First-principles data

Formula, Symmetry, System, Theory, Result, experiment
SnGeSi2O8, P2/m, +2% uniaxial deformation along [010], PBE, cell length a 4.408 Å; unit-cell edge length b 2.947 Å; unit cell dimension c 8.866 Å; density 5.415 g cm⁻³; mean NN distance 1.842 Å; minimum first-shell distance around Sn 2.025 Å, -
Fe2InP (iron indium phosphide), P21, -0.8% (100) biaxial strain, PBEsol, cell length a 4.577 Å; unit-cell edge length b 4.664 Å; unit cell dimension c 5.052 Å; density 7.955 g cm⁻³; mean NN distance 2.271 Å; minimum first-shell distance around Fe 2.157 Å, -
PtCoOSe, R3m, -, PBEsol, cell length a 3.067 Å; unit cell dimension c 19.84 Å; density 10.76 g cm⁻³; mean NN distance 2.047 Å; minimum first-shell distance around Pt 1.977 Å; longest Pt–neighbour distance in the first coordination sphere 1.977 Å, -
NaCdSb, Pnma, +0.8% biaxial strain in the (001) plane, PBEsol, cell length a 7.991 Å; unit-cell edge length b 4.773 Å; unit cell dimension c 8.366 Å; density 5.353 g cm⁻³; mean NN distance 2.976 Å; minimum first-shell distance around Cd 2.857 Å, -
Ru-Co-Ni compound Ru2CoNi, Fm-3m, external pressure of 6 GPa, PBEsol, cell length a 5.729 Å; density 11.30 g cm⁻³; mean NN distance 2.481 Å; ⟨d⟩ from the Ru site to its 8 NNs 2.481 Å, -
ZrTiSi4, F222, -, PBEsol, cell length a 4.922 Å; unit-cell edge length b 8.418 Å; unit cell dimension c 8.726 Å; density 4.618 g cm⁻³; mean NN distance 2.587 Å; minimum first-shell distance around Si 2.571 Å, -
Zr3Ti5Si8 (zirconium titanium silicide), Pmm2, external pressure of 4 GPa, PBE, cell length a 3.693 Å; unit-cell edge length b 7.532 Å; unit cell dimension c 8.987 Å; density 4.900 g cm⁻³; mean NN distance 2.638 Å; minimum first-shell distance around Si 2.586 Å, -
Sm-Co-Ga compound SmCoGa4, Cmcm, -, PBE, cell length a 4.151 Å; unit-cell edge length b 15.75 Å; unit cell dimension c 6.477 Å, "a = 4.125, b = 15.608, c = 6.456 Å (293 K, diffraction, on the paper's own axes)"
ScIn2Al2N5 (scandium indium aluminum nitride), R3m, -, PBEsol, cell length a 3.329 Å; unit cell dimension c 41.20 Å; density 5.021 g cm⁻³; mean NN distance 1.991 Å, -
NiCl2 (nickel chloride), -, two-dimensional (2D) nanosheet, PBE, cell length a 3.489 Å; mean NN distance 2.403 Å; vertical distance between the top and bottom atoms 2.619 Å, -
C54 RuAl2, -, -2% uniaxial deformation along [100], r2SCAN, cell length a 4.610 Å; unit-cell edge length b 8.008 Å; unit cell dimension c 8.822 Å; density 6.324 g cm⁻³; mean NN distance 2.570 Å; minimum first-shell distance around Ru 2.570 Å, "RuAl2 (orthorhombic TiSi2 type, Fddd): a = 8.011, b = 4.716, c = 8.788 Å (ceramic, powder XRD, on the paper's own axes); unstrained RuAl2 (Fddd): density = 6.206 g/cm³ (X-ray)"
La2RuAlO6 (lanthanum ruthenium aluminum oxide), R-3, -0.5% uniaxial deformation along [0001], PBEsol, cell length a 5.542 Å; unit cell dimension c 12.95 Å; density 7.258 g cm⁻³; mean NN distance 2.012 Å; minimum first-shell distance around O 1.895 Å; longest O–neighbour distance in the first coordination sphere 2.032 Å, -
WMoS4, -, "sheet, +1.6% uniaxial strain along a shortest lattice vector", PBEsol, cell length a 3.194 Å; unit-cell edge length b 5.426 Å; mean NN distance 2.390 Å; vertical distance between the top and bottom atoms 3.110 Å; minimum first-shell distance around Mo 2.394 Å; longest Mo–neighbour distance in the first coordination sphere 2.402 Å, -
Ni-Co-Pt-Al compound NiCoPtAl3, P4mm, -, PBE, cell length a 2.873 Å; unit cell dimension c 9.351 Å; density 8.469 g cm⁻³; mean NN distance 2.527 Å, -
ZnBi2SnO6 (zinc bismuth tin oxide), R3, -, PBEsol, cell length a 5.712 Å; unit cell dimension c 14.21 Å; density 8.662 g cm⁻³; mean NN distance 2.093 Å; minimum first-shell distance around O 2.034 Å; longest O–neighbour distance in the first coordination sphere 2.477 Å, -
In2CS, P3m1, -, PBEsol, cell length a 3.790 Å; unit cell dimension c 6.622 Å; density 5.518 g cm⁻³; mean NN distance 2.269 Å; minimum first-shell distance around S 2.547 Å; longest S–neighbour distance in the first coordination sphere 2.747 Å, -
Cu-Zn-Al compound Cu3Zn2Al5, Cm, -2.4% uniaxial deformation along [001], PBEsol, cell length a 12.18 Å; unit-cell edge length b 4.222 Å; unit cell dimension c 6.861 Å; density 5.264 g cm⁻³; mean NN distance 2.474 Å; minimum first-shell distance around Zn 2.489 Å, -
KRbSn2O3 (potassium rubidium tin oxide), R-3m, +0.8% (0001) biaxial strain, LDA, cell length a 5.996 Å; unit cell dimension c 14.24 Å; density 4.608 g cm⁻³; mean NN distance 2.302 Å; minimum first-shell distance around K 2.998 Å; longest K–neighbour distance in the first coordination sphere 2.998 Å, -
CrTiZrN3 (chromium titanium zirconium nitride), Imm2, +2% (001) biaxial strain, PBE, cell length a 3.135 Å; unit-cell edge length b 4.484 Å; unit cell dimension c 9.026 Å; density 6.101 g cm⁻³; mean NN distance 2.128 Å; minimum first-shell distance around Cr 2.093 Å, -
SnSiO4, Ima2, -, PBEsol, cell length a 5.538 Å; unit-cell edge length b 9.441 Å; unit cell dimension c 10.81 Å; density 2.478 g cm⁻³; mean NN distance 1.722 Å, -
LiAgF2 (lithium silver fluoride), R-3m, -1% uniaxial deformation along [1-100], PBE, cell length a 3.023 Å; unit cell dimension c 18.91 Å; density 5.053 g cm⁻³; mean NN distance 2.051 Å; minimum first-shell distance around F 2.041 Å; longest F–neighbour distance in the first coordination sphere 2.079 Å, -
BiLaO3, R3c, at 5 GPa, PBEsol, cell length a 6.208 Å; unit cell dimension c 13.95 Å; density 8.474 g cm⁻³; mean NN distance 2.260 Å; ⟨d⟩ from the La site to its 6 NNs 2.406 Å, -
Ba2ZrTiO6 (barium zirconium titanium oxide), P4/mmm, -3% (001) biaxial strain, PBEsol, cell length a 3.982 Å; unit cell dimension c 8.297 Å; density 6.433 g cm⁻³; mean NN distance 2.152 Å; minimum first-shell distance around Ti 1.978 Å; longest Ti–neighbour distance in the first coordination sphere 1.991 Å, -
RbKHgO2 (rubidium potassium mercury oxide), I4mm, +1.2% uniaxial deformation along [001], PBE, cell length a 4.111 Å; unit cell dimension c 14.46 Å; density 4.855 g cm⁻³; mean NN distance 2.321 Å; minimum first-shell distance around O 2.006 Å; longest O–neighbour distance in the first coordination sphere 2.006 Å, -